Computed values

We ran HSE on Cs4Cl3Br [No. 221] and found that its computed widest gap near the Fermi level is 5.798 eV and its computed gap between filled and empty levels is 5.798 eV. We ran HSE on YSc4Al3N8 [R3m] and found that its computed widest gap near the Fermi level is 1.150 eV and its computed gap between filled and empty levels is 1.150 eV. When Bi substituting for Se in Ag2InBSe4 [I-4] (1 in 16) is calculated with HSE, the computed widest gap near the Fermi level is 0.767 eV, the computed gap between filled and empty levels is 0.767 eV and the net spin moment of the cell is 1 μB. We ran AM05 on O-site P (4-fold site) in fergusonite LuNbO4 [No. 15] (12.5% P) (remark: doubtful) and found that its computed widest gap near the Fermi level is 1.017 eV. We ran r²SCAN on O-site Ge in α-Ga2O3 (1 in 24) and found that its computed widest gap near the Fermi level is 1.621 eV and its computed gap between filled and empty levels is 1.621 eV. Experiment gives undoped Ga2O3 (α, corundum, R-3c) a band gap of 5.1 eV. We ran revM11 on a neutral vacant Ga site (site 4 of 6) in Ga6P3AsSb2 [No. 156] (36-atom cell) and found that its computed widest gap near the Fermi level is 0.536 eV, its computed gap between filled and empty levels is 0.000 eV and its largest spin moment on one atom is 0.253 μB. When Cd-site Hg in Rb2MgCdF6 [No. 225] (1 in 4) is calculated with r2SCAN-L, the computed widest gap near the Fermi level is 4.185 eV and the computed gap between filled and empty levels is 4.185 eV. We ran HSE on a neutral S vacancy in WSeS [P-6m2] (24-atom cell) and found that its computed widest gap near the Fermi level is 0.651 eV and its computed gap between filled and empty levels is 0.651 eV. As measured, WSeS (P3m1) has an optical gap of 1.84 eV (film, 1 layer, photoluminescence band centre). We ran r2SCAN+D3(BJ)-ATM on Al-site Sn in CaAl2B2O7 [No. 155] (1 in 8) and found that its computed widest gap near the Fermi level is 2.456 eV and its computed gap between filled and empty levels is 1.293 eV. We ran LDA on a neutral vacant H site in Rb2KCoH6 [No. 225] (40-atom cell) and found that its computed widest gap near the Fermi level is 0.504 eV and its computed gap between filled and empty levels is 0.504 eV. When Na-site Hg in juangodoyite Na2CuC2O6 [No. 14] (1 in 8) is calculated with DSH (remark: doubtful), the computed widest gap near the Fermi level is 2.648 eV. We ran HSE on paraelectric BaAl2O4 and found that its computed widest gap near the Fermi level is 5.613 eV and its computed gap between filled and empty levels is 5.613 eV. Measurements on BaAl2O4 (P63) find a band gap of 5.8 eV (approximate). When Sr2OTe [P4/nmm] is calculated with HSE, the computed widest gap near the Fermi level is 2.830 eV and the computed gap between filled and empty levels is 2.830 eV. We ran r2SCAN+rVV10 on vanadium-site W in MnBiVO5 [No. 2] (1 in 4) (remark: doubtful) and found that its computed widest gap near the Fermi level is 1.030 eV. Experiment gives undoped MnBiVO5 (P-1) a band gap of 1.8 eV (powder, diffuse reflectance). We ran GGA-PBEsol on a neutral vacant O site in Y2LuAlO6 [No. 148] (30-atom cell) and found that its computed widest gap near the Fermi level is 2.126 eV and its computed gap between filled and empty levels is 1.160 eV. When Ge11Si [No. 1] is calculated with GAM, the computed widest gap near the Fermi level is 0.479 eV and the computed gap between filled and empty levels is 0.479 eV. We ran r²SCAN on ZnSnF6 [No. 148] and found that its computed widest gap near the Fermi level is 4.646 eV and its computed gap between filled and empty levels is 4.646 eV. We ran LDA on a neutral Hf interstitial in RaHfS3 [Pm] (30-atom cell) (remark: doubtful: the moment doesn't fit the electron count, so bands are partly filled on this k-mesh) and found that its computed widest gap near the Fermi level is 0.259 eV and its computed gap between filled and empty levels is 0.000 eV. When neutral Xe at an interstitial site in YScCSe [No. 160] (64-atom cell) is calculated with HSE, the computed widest gap near the Fermi level is 0.690 eV and the computed gap between filled and empty levels is 0.000 eV. We ran SOGGA on Cu substituting for Sn in SnGeBi2Te5 [R3m] (1 in 4) and found that its computed widest gap near the Fermi level is 0.276 eV and its computed gap between filled and empty levels is 0.000 eV. We ran M06-SX on Cu-site Au in stannite-type Cu2ZnSnSe4 (1 in 8) (remark: doubtful) and found that its computed widest gap near the Fermi level is 0.758 eV. Measurements on undoped Cu2ZnSnSe4 (kesterite) find a band gap of 1.0 eV (direct). When a neutral I interstitial in Tl3In2I5 [C2/m] (30-atom cell) is calculated with GGA-PBEsol, the computed widest gap near the Fermi level is 1.434 eV and the computed gap between filled and empty levels is 0.000 eV. We ran HISS on LuSBr [Pmmn] and found that its computed widest gap near the Fermi level is 4.283 eV and its computed gap between filled and empty levels is 4.283 eV. We ran HSE on La3CuSnS7 [No. 173] and found that its computed widest gap near the Fermi level is 2.967 eV and its computed gap between filled and empty levels is 2.967 eV.